Calculated properties

At the BLYP level, brownmillerite Sr₂Co₂O₅ (Ima2, no. 46) shows a spin moment of Co of 2.42 μB and a spin moment of O of 0.34 μB. In the lab, it shows an ordered moment of 3.12 μB (for Co, give or take 0.13, the larger of two, on the octahedral site, at 10 K, by neutron diffraction, on a powder). According to DFT-HSE06, magnetite (Fe3O4) (Fd-3m) has a theoretical least direct gap of 0.98 eV. According to BEEF-vdW, orthorhombic SiSe2 (Ibam) has an energy of formation of -0.44 eV/atom. In the lab, SiSe2 (Ibam) shows a formation enthalpy of -180 kJ/mol (298 K, thermochemical tables). At the DFT-PBEsol level, Sc₂Al (P6₃/mmc, no. 194) shows a spin moment of Sc of 0.00 μB. At the rev-vdW-DF2 level, hexagonal GeO₂ shows a volume of 13.6 Å³/atom. In the lab, it shows a volume of 13.53 Å³/atom (diffraction). At the r²SCAN+D4 level, pyrophanite (MnTiO₃) (R-3, no. 148) shows a volume of 10.7 Å³/atom. As measured, it has a volume of 10.89 Å³/atom (diffraction). According to MS2, alpha-BiB₃O₆ (C2, no. 5) has an energy of formation of -2.17 eV/atom. According to rev-vdW-DF2, LuFe₂O₄ (R-3m, no. 166) (remark: in its own antiferromagnetic order) has a net moment of 0.00 μB/atom. Experiment gives it a net moment of 0.414 μB/atom (a saturated moment, from the magnetisation). According to optB88-vdW, Cs₂CdSn₃Se₈ (P2₁2₁2₁, no. 19) has a lattice constant a of 8.011 Å, a lattice constant b of 12.705 Å and a lattice constant c of 18.681 Å. Experiment gives it a = 7.934, b = 12.734, c = 18.539 Å (293 K, diffraction, on the paper's own axes). According to vdW-DF3-opt2, pyrite-type PtSb₂ has an isotropic shear modulus of 57.8 GPa, an isotropic Young's modulus of 148 GPa, an isotropic Poisson's ratio of 0.276, an elastic constant C11 of 219 GPa, an elastic constant C12 of 55.0 GPa and an elastic constant C13 of 55.0 GPa. Experimentally, it has a C11 of 260 GPa (pyrite, single crystal, 298 K, ultrasonic pulse-echo) and a C12 of 68 GPa (pyrite, single crystal, 298 K, ultrasonic pulse-echo). According to PET-OMat (a learned potential that was trained on PBE), at its own relaxed structure and not DFT's, karrooite (MgTi2O5) (Cmcm) has a volume of 11.7 Å³/atom. In the lab, it shows a volume of 11.37 Å³/atom (diffraction). According to DFT-PBEsol, wolframite-type MnMoO₄ (P2/c, no. 13) (remark: in its own antiferromagnetic order) has a net moment of 0.00 μB/atom. At the PBE0 level, La₂ZrS₅ (Pnma, no. 62) shows an energy of formation of -2.25 eV/atom. At the RPBE level, rutile ZnF2 (P42/mnm) shows a lattice constant a of 4.898 Å and a lattice constant c of 3.206 Å. Measurements on ZnF2 (P42/mnm) find a = 4.72, c = 3.14 Å (rutile). According to PBE0, LuN (Fm-3m, no. 225) has a volume of 13.5 Å³/atom. As measured, it has a volume of 13.53 Å³/atom (diffraction). According to PBE+D3, Be₄Si₂O₇(OH)₂ (Cmc2₁, no. 36) has a lattice constant a of 8.699 Å, a lattice constant b of 15.146 Å and a lattice constant c of 4.569 Å. Measurements on it find a = 8.713, b = 15.268, c = 4.568 Å (diffraction, on the paper's own axes). According to QSGW, corundum (Al₂O₃) (r2SCAN-optimized structure) has a theoretical least direct gap of 11.02 eV. Measurements on Al2O3 (R-3c) find a band gap of 8.8 eV (α, 300 K). According to rev-vdW-DF2, potassium red bronze (KMo₃O₉) has a lattice constant a of 14.422 Å, a lattice constant b of 7.701 Å, a lattice constant c of 6.400 Å and a cell angle β of 92.52 degrees. According to BEEF-vdW, MgB₄ (Pnma, no. 62) has an energy of formation of -0.13 eV/atom. In experiments on it, the formation enthalpy is -25.1 kcal/mol (298 K, high-temperature equilibrium). According to DFT-r2SCAN, KB₃O₅ (P2₁/c, no. 14) has a cohesive energy of 6.29 eV per atom. At the B3LYP level, rock-salt CaS (Fm-3m, no. 225) shows an electronic permittivity of 4.35. At the AM05 level, Li(H₂SeO₃)(HSeO₃) (Pc, no. 7) shows a lattice constant a of 5.522 Å, a lattice constant b of 8.180 Å, a lattice constant c of 7.059 Å and a cell angle β of 122.53 degrees. At the LAK level, TlCl (Pm-3m, no. 221) shows a lattice constant a of 3.916 Å. In the lab, it shows a = 3.83 Å (CsCl type, 298 K). According to RPBE, C15 CaAl₂ (Fd-3m, no. 227) has a bulk modulus of 53 GPa. As measured, it has a bulk modulus of 47 GPa. According to DFT-PBE, layered monoclinic GeS₂ (remark: it relaxed far from the starting structure) has a volume of 32.1 Å³/atom. Measurements on GeS2 (P21/c) find a volume of 25.78 Å³/atom (diffraction). At the BLYP level, galenobismutite (PbBi₂S₄) (remark: it relaxed far from the starting structure) shows an energy of formation of -0.41 eV/atom. According to RPA, AlB2-type TiB₂ (r2SCAN-optimized structure) has a bulk modulus of 252 GPa. Experiment gives it a bulk modulus of 244 GPa. According to DFT-r2SCAN, NaAsS₂ (P2₁/c, no. 14) has a volume of 23.8 Å³/atom. In experiments on it, the volume is 23.00 Å³/atom (diffraction). At the vdW-DF-cx level, ZrPd (Cmcm, no. 63) shows a lattice constant a of 3.324 Å, a lattice constant b of 10.308 Å and a lattice constant c of 4.341 Å. According to B3LYP, ZnSb₂O₆ (P4₂/mnm, no. 136) has a theoretical least direct gap of 2.74 eV. Experiment gives it a band gap of 3.31 eV (single crystal, 295 K, UV-vis absorption edge). At the DFT-PBE level, fcc Ag shows a bulk modulus of 91 GPa. In experiments on it, the bulk modulus is 100.7 GPa (fcc). At the r²SCAN+D4 level, Pr3Ga3Ge2O10S3 (P-62c) shows a volume of 15.4 Å³/atom.